Calculated properties

Crystal; Space group; Case; Theory; Result; measured
Li3PSe4; P-43m, No. 215; -; HSEsol; V/N 30.4 Å³/atom; -
NaGaTi2O6; Amm2; -; r2SCAN meta-GGA; net magnetic moment μ 0.00 Bohr magnetons per atom; -
Ni7Y12; Im-3, No. 204; -; r2SCAN meta-GGA; "calculated density 5.51 g/cm^3; energy relative to competing phases 67 meV/atom; E_coh 4.54 eV/atom; DOS at the Fermi level 0.86 per eV per atom"; -
CsCl-type RbBr; Pm-3m; -; r2SCAN meta-GGA; ε∞ (r2SCAN) 2.79; RbBr (NaCl structure, Fm-3m): electronic permittivity = 2.33 (square of refractive index)
CoCeF6; R-3, No. 148; -; r²SCAN+U; "calculated density 4.11 g/cm^3; energy relative to competing phases 43 meV/atom"; -
AlTlSBr2; P212121, No. 19; -; r²SCAN+rVV10; V/N 29.6 Å³/atom; -
Sb2O3; Imm2; -; GGA-PBE; V/N 24.2 Å³/atom; Sb2O3 (Fd-3m): volume = 17.10 Å³/atom (diffraction)
GdCo4B; P6/mmm; -; r2SCAN meta-GGA; "largest local moment 7.26 μ_B; saturation magnetic polarisation Js 0.38 T; magnitude of the spin polarization at the Fermi level 50 %; energy change from FM to the most stable non-FM ordering -48 meV per magnetic atom"; saturation moment per atom = 0.567 μB
RbY3Te5; P21/m; no spin; r²SCAN+rVV10; V/N 37.5 Å³/atom; -
Rb4I3Br; Pm-3m, No. 221; -; a learned potential, Reuss's bound at 300 K, on a structure that the potential relaxed and DFT didn't; Reuss bulk modulus at 300 K from a machine-learning interatomic potential 11.8 GPa; -
SiO2; I4/mcm; -; HSE06 hybrid DFT; calculated E_gap 6.83 eV; SiO2 (amorphous, fused silica): band gap = 8.9 eV
scacchite (MnCl2); -; double counting: following, kelvin: 600; PBEsol+DMFT at 600 K; "magnetic-ion PDOS normalized to the total DOS at the poorer DMFT gap edge (0 when the gap is absent or determined by a wide band) 47 %; mean long-time local moment on manganese in dynamical mean-field theory 4.9 μ_B"; -
Ag2LiNaS2; P-4m2, No. 115; -; r²SCAN+rVV10; formation enthalpy -0.70 eV/atom; -
CuZr5As3; P63/mcm, No. 193; -; GGA-PBE; formation enthalpy -0.88 eV/atom; -
Rh2GdGeSi; I4mm, No. 107; -; GGA-PBE; "largest local moment 7.01 μ_B; saturation magnetic polarisation Js 0.00 T; magnitude of the spin polarization at the Fermi level 0.0 %; energy change from FM to the most stable non-FM ordering -17 meV per magnetic atom"; -
SnAuCs2; F-43m, No. 216; spin-unpolarized; r2SCAN meta-GGA; V/N 52.5 Å³/atom; -